crystal & space group & method & volume [Å³ per atom] & observed \\
\hline
tetragonal B8 Cd12 Ge17 O58 & P$\bar{4}$, No. 81 & DFT-PBE & 11.5 & volume = 11.02 Å³/atom (293 K, diffraction) \\